Computed values

According to GGA-PBEsol, tetragonal strontium stannate has a lattice constant a of 5.661 angstrom, a unit cell dimension c of 8.242 angstrom, a density ρ of 6.396 g cm⁻³ and an average distance from each atom to its closest neighbor of 2.159 angstrom. In the lab, SrSnO3 (perovskite, Pnma) shows a density of 6.434 g/cm³ (from unit-cell volume). At the GGA-PBE level, cubic lead hafnate (Pm-3m, cubic) shows a lattice constant a of 4.155 angstrom. At the GGA-PBE level, Si2CGe (Pmn21) shows a lattice constant a of 3.437 angstrom, a cell parameter along the b axis of 7.168 angstrom, a unit cell dimension c of 4.905 angstrom, a density ρ of 3.870 g cm⁻³, an average distance from each atom to its closest neighbor of 2.025 angstrom and a d_min(C–first shell) of 1.919 angstrom. According to GGA-PBE, In2NTe (R-3m, rhombohedral) has a lattice constant a of 3.792 angstrom, a unit cell dimension c of 20.11 angstrom, a density ρ of 7.383 g cm⁻³ and an average distance from each atom to its closest neighbor of 2.644 angstrom. According to GGA-PBEsol, ZnMg5O6 (Cmmm, orthorhombic) ((001) biaxial strain, ε = +0.5%) has a lattice constant a of 4.243 angstrom, a cell parameter along the b axis of 12.73 angstrom, a unit cell dimension c of 4.206 angstrom, a density ρ of 4.136 g cm⁻³, an average distance from each atom to its closest neighbor of 2.103 angstrom and a d_min(Zn–first shell) of 2.103 angstrom. At the PBE+D3(BJ) level, Cu2SnP2Cl2 (Fmm2) (+2.4% uniaxial strain along [001]) shows a lattice constant a of 6.137 angstrom, a cell parameter along the b axis of 7.759 angstrom, a unit cell dimension c of 12.27 angstrom, a density ρ of 4.306 g cm⁻³, an average distance from each atom to its closest neighbor of 2.334 angstrom and a d_min(P–first shell) of 2.129 angstrom. At the GGA-PBEsol level, ordered PdGe0.5Si0.5 (P21/m, monoclinic) ((001) biaxial strain, ε = +1.2%) shows a lattice constant a of 5.734 angstrom, a cell parameter along the b axis of 3.515 angstrom, a unit cell dimension c of 6.098 angstrom, a density ρ of 8.471 g cm⁻³, an average distance from each atom to its closest neighbor of 2.458 angstrom and a d_min(Pd–first shell) of 2.431 angstrom. According to GGA-PBE, Ta2WPtSi4 (Pm) (+0.75% uniaxial strain along [010]) has a lattice constant a of 4.738 angstrom, a cell parameter along the b axis of 4.213 angstrom, a unit cell dimension c of 6.163 angstrom, a density ρ of 11.66 g cm⁻³, an average distance from each atom to its closest neighbor of 2.503 angstrom and a d_min(W–first shell) of 2.473 angstrom. At the PBE+U level, Rh3VO6 (Cmmm, orthorhombic) shows a lattice constant a of 6.969 angstrom, a cell parameter along the b axis of 9.915 angstrom and a unit cell dimension c of 3.194 angstrom. According to GGA-PBEsol, Mn2Y2O7 (Fd-3m, cubic) (ferromagnetically ordered) has a lattice constant a of 9.855 angstrom, a density ρ of 5.548 g cm⁻³ and an average distance from each atom to its closest neighbor of 1.967 angstrom. In the lab, Mn2Y2O7 (Fd-3m) shows a = 9.896 Å (powder, X-ray diffraction). According to GGA-PBE, Ni3PdGe2Si2 (Pm, monoclinic) ((001) biaxial strain, ε = -1%) has a lattice constant a of 5.513 angstrom, a cell parameter along the b axis of 3.291 angstrom, a unit cell dimension c of 5.984 angstrom, a density ρ of 7.402 g cm⁻³, an average distance from each atom to its closest neighbor of 2.363 angstrom and a d_min(Si–first shell) of 2.326 angstrom. According to GGA-PBEsol, tungsten digermanide (I4/mmm, tetragonal) (external pressure of 1.5 GPa) has a lattice constant a of 3.298 angstrom, a unit cell dimension c of 8.174 angstrom, a density ρ of 12.30 g cm⁻³, an average distance from each atom to its closest neighbor of 2.672 angstrom, a d_min(Ge–first shell) of 2.665 angstrom and a longest Ge–X distance (X = first-shell neighbor) of 2.754 angstrom. Experiment gives WGe2 (MoSi2 type, I4/mmm) at ambient pressure a density of 12.1 g/cm³ (X-ray density, Ge-rich limit of homogeneity range, X-ray powder diffraction). Experiment gives WGe2 (β, C11b MoSi2-type, I4/mmm) a = 3.32, c = 8.192 Å (high-pressure synthesised phase). According to rev-vdW-DF2, NiFeSSe (Pmm2, orthorhombic) has a lattice constant a of 3.674 angstrom, a cell parameter along the b axis of 3.688 angstrom, a unit cell dimension c of 5.089 angstrom, a density ρ of 5.432 g cm⁻³, an average distance from each atom to its closest neighbor of 2.242 angstrom and a d_min(Fe–first shell) of 2.206 angstrom. At the GGA-PBE level, Fe4ScSi2 (P42/mnm, tetragonal) shows a lattice constant a of 6.868 angstrom and a unit cell dimension c of 3.761 angstrom. Measurements on it find a = 6.947, c = 3.796 Å (ZrFe4Si2 type, X-ray diffraction). According to GGA-PBE, ZrNb2O6 (Immm, orthorhombic) ((001) biaxial strain, ε = -0.75%) has a lattice constant a of 3.541 angstrom, a cell parameter along the b axis of 4.974 angstrom, a unit cell dimension c of 10.74 angstrom, a density ρ of 6.548 g cm⁻³, an average distance from each atom to its closest neighbor of 2.163 angstrom and a d_min(O–first shell) of 2.156 angstrom. According to r²SCAN, BaMnSb2 (I4/mmm) has a lattice constant a of 4.477 angstrom, a unit cell dimension c of 24.75 angstrom, a density ρ of 5.834 g cm⁻³, an average distance from each atom to its closest neighbor of 3.070 angstrom, a d_min(Mn–first shell) of 2.769 angstrom and a longest Mn–X distance (X = first-shell neighbor) of 2.769 angstrom. Experimentally, it has a = 4.53, c = 24.34 Å (D023). According to GGA-PBE, RuWO4 (Cmmm, orthorhombic) ((001) biaxial strain, ε = +2.4%) has a lattice constant a of 6.981 angstrom, a cell parameter along the b axis of 7.075 angstrom, a unit cell dimension c of 2.773 angstrom, a density ρ of 8.462 g cm⁻³, an average distance from each atom to its closest neighbor of 2.000 angstrom and a d_min(Ru–first shell) of 2.060 angstrom. According to PBE+D3(BJ), ordered WSe1.75Te0.25 (Cm, monoclinic) ((100) biaxial strain, ε = +1.2%) has a lattice constant a of 26.44 angstrom, a cell parameter along the b axis of 3.347 angstrom, a unit cell dimension c of 5.791 angstrom, a density ρ of 9.403 g cm⁻³, an average distance from each atom to its closest neighbor of 2.558 angstrom and a d_min(Te–first shell) of 2.714 angstrom. According to GGA-PBEsol, ordered Ga0.25Al0.75N (P3m1, trigonal) ((0001) biaxial strain, ε = +3%) has a lattice constant a of 3.224 angstrom, a unit cell dimension c of 9.904 angstrom, a density ρ of 3.851 g cm⁻³, an average distance from each atom to its closest neighbor of 1.917 angstrom, a d_min(N–first shell) of 1.905 angstrom and a longest N–X distance (X = first-shell neighbor) of 1.976 angstrom. At the r²SCAN level, IrAgCuIn (Pmmm) (-2.25% biaxial strain in the (001) plane) shows a lattice constant a of 3.747 angstrom, a cell parameter along the b axis of 3.847 angstrom, a unit cell dimension c of 4.269 angstrom, a density ρ of 12.91 g cm⁻³, an average distance from each atom to its closest neighbor of 2.685 angstrom and a d_min(Ir–first shell) of 2.685 angstrom. According to PBE+D3(BJ), In2SbBr (P-6m2, hexagonal) has a lattice constant a of 4.551 angstrom, a unit cell dimension c of 18.20 angstrom, a density ρ of 4.388 g cm⁻³, an average distance from each atom to its closest neighbor of 2.929 angstrom, a d_min(Sb–first shell) of 2.802 angstrom and a longest Sb–X distance (X = first-shell neighbor) of 2.802 angstrom. At the GGA-PBEsol level, Sn4Cu4PdAu3 (Amm2, orthorhombic) shows a lattice constant a of 5.681 angstrom, a cell parameter along the b axis of 5.675 angstrom, a unit cell dimension c of 12.91 angstrom, a density ρ of 11.38 g cm⁻³, an average distance from each atom to its closest neighbor of 2.653 angstrom and a d_min(Sn–first shell) of 2.662 angstrom. At the GGA-PBEsol level, Zr2HfTiO8 (Immm) (-1.6% biaxial strain in the (001) plane) shows a lattice constant a of 6.218 angstrom, a cell parameter along the b axis of 6.643 angstrom, a unit cell dimension c of 6.810 angstrom, a density ρ of 6.337 g cm⁻³, an average distance from each atom to its closest neighbor of 1.989 angstrom and a d_min(Zr–first shell) of 2.038 angstrom. According to r²SCAN, HfWC2 (R-3m) has a lattice constant a of 3.165 angstrom, a unit cell dimension c of 15.55 angstrom, a density ρ of 14.26 g cm⁻³ and an average distance from each atom to its closest neighbor of 2.223 angstrom.